Computed values

Cu2GaAlO4 in P-3m1, +2% uniaxial strain along [0001]
functional: revPBE+D3(BJ)
theoretical E<sub>g</sub>^dir: 2.089 eV

WO3 in Pm-3m
functional: DFT (PBEsol)
theoretical E<sub>g</sub>^dir: 1.533 eV
measured: WO3 (P21/c): smallest direct gap = 3.5 eV (direct optical gap, photoelectrochemical)

Al<sub>3</sub>PAs<sub>2</sub> in #156, at 2 GPa
functional: PBE0
theoretical E<sub>g</sub>^dir: 3.793 eV

strontiofluorite (strontium fluoride), +1.2% biaxial strain in the (110) plane
functional: AM05
theoretical E<sub>g</sub>^dir: 6.952 eV

rhombohedral potassium niobate
functional: GW (G₀W₀@PBE)
theoretical E<sub>g</sub>^dir: 4.835 eV

AgH<sub>4</sub>GaO<sub>4</sub> in #10, at 2 GPa
functional: HSE06@PBE
theoretical E<sub>g</sub>^dir: 2.893 eV

InAlO<sub>3</sub> in #160, on the lattice of GaAlO3
functional: hybrid DFT (HSE06)
theoretical E<sub>g</sub>^dir: 5.307 eV

SnSi2O6 in C222, +3% uniaxial strain along [010]
functional: HSE06@PBE
theoretical E<sub>g</sub>^dir: 5.090 eV

ScGaAl<sub>2</sub>N<sub>4</sub> in #6
functional: hybrid DFT (HSE06)
theoretical E<sub>g</sub>^dir: 4.507 eV

Ta2O5 in Cmmm
functional: DFT (PBEsol)
theoretical E<sub>g</sub>^dir: 2.779 eV
measured: Ta2O5 (Amm2): band gap = 4.0 eV (powder, diffuse reflectance)

BAl<sub>3</sub>As<sub>4</sub> in #6
functional: B3LYP
theoretical E<sub>g</sub>^dir: 1.796 eV

CsKMgSe2 in P-4m2, at 1.5 GPa
functional: HSE06@PBE
theoretical E<sub>g</sub>^dir: 2.864 eV

Sc2GaN3 in P-3m1
functional: hybrid DFT (HSE06)
theoretical E<sub>g</sub>^dir: 3.229 eV

LN-type zinc metastannate
functional: DFT (r2SCAN)
theoretical E<sub>g</sub>^dir: 1.840 eV
measured: band gap = 3.4 eV

TiSiN<sub>2</sub>O in #9, +1% uniaxial strain along [001], other dimensions held
functional: HSEsol
theoretical E<sub>g</sub>^dir: 3.724 eV

GaIn<sub>2</sub>BN<sub>4</sub> in #156
functional: PBE0@PBE
theoretical E<sub>g</sub>^dir: 2.142 eV